Calculated properties

Compound & Space group & System & Theory & Result & observed \\
\hline
Y$_6$C$_2$N & C2/m & - & r²SCAN+D4 & bulk modulus B$_0$ 71 GPa & - \\
ZrCu$_3$Si$_2$(311) surface & C2/m & - & r2SCAN meta-GGA & r²SCAN adsorption energy of F -1.477 eV & - \\
K2SrNb6Cl18 & R-3 & - & HSE06 hybrid DFT & calculated E$_g$ (direct) 1.64 eV; calculated E$_{gap}$ with SO coupling 1.62 eV; calculated density 3.33 g/cm^3; formation energy with respect to competing phases -6 meV per atom & - \\
Mg$_3$O$_2$(OH)$_2$ & P-3m1 & - & r²SCAN+U, scaled to measurement & r²SCAN+U emission energy E$_{em}$ of Mn²⁺ 1.72 eV & - \\
Ca$_3$Mn$_2$O$_7$ & Cmc2$_1$ & - & r2SCAN meta-GGA & largest {hkl} Wulff area fraction 40 %; Wulff-shape surface energy Σγ_hkl A$_{hkl}$/ΣA_hkl 1.158 J/m2 & - \\
Bi$_2$Sn$_3$Se$_6$ & R-3m & neutral vacant Se site & r²SCAN+rVV10 & vacancy-induced change in total magnetic moment 0.00 Bohr magnetons & - \\
Sr$_4$Zr$_3$TiO$_{12}$ & I4mm & - & r²SCAN+rVV10 & ΔH$_f$ -3.57 eV atom⁻¹ & - \\
Eu2VO4 & I4/mmm & (110) surface & r2SCAN meta-GGA & γ$_{surf}$ 1.20 J/m2 & - \\
Ni$_9$O$_{10}$(10-3) surface & P-1 & - & r²SCAN+U+rVV10 & γ$_{surf}$ 1.24 J/m2 & - \\
Hf$_4$AlC$_2$(023) surface & Cmcm & - & r2SCAN meta-GGA & WF 3.66 eV & - \\
Co4Ga3Ge & R3 & - & r2SCAN meta-GGA & largest atom-resolved magnetic moment 0.98 Bohr magnetons; spontaneous magnetization 0.38 T; abs((N_↑ − N_↓)/(N_↑ + N_↓)) at E$_F$ 72 %; magnetic energy difference ΔE = E$_{other}$ − E$_{FM}$ (lowest-energy other order) 14 meV per magnetic atom & - \\
HgCd2SeS2 & Cmc21 & - & DD-RSH-CAM with spin-orbit coupling & calculated smallest vertical gap relative to the band gap E$_g$, both from DD-RSH-CAM 0.00 eV & - \\
Zr4Zn3 & P6/mmm & (11-21) surface & r2SCAN meta-GGA & γ$_{surf}$ 1.68 J/m2 & - \\
KSbO$_3$ & R-3 & - & r²SCAN+rVV10 & calculated density 4.57 g/cm^3; E$_{coh}$ 4.29 eV atom⁻¹ & - \\
Sr$_2$Hf$_3$O$_8$ & C2/m & interstitial Zn & r²SCAN, against HSE06's band edges & donor transition level below the conduction band minimum 1.79 eV; E$_A$ − E$_V$ 5.25 eV; distance of the deepest charge transition level from the closer band edge 1.79 eV & - \\
Ca$_2$PbO$_4$ & Pbam & - & HSE06 hybrid DFT & calculated E$_g$ (direct) 3.13 eV; calculated E$_{gap}$ with SO coupling 2.88 eV; calculated density 6.06 g/cm^3; formation energy with respect to competing phases -34 meV per atom & band gap = 2.94 eV (orthorhombic, powder) \\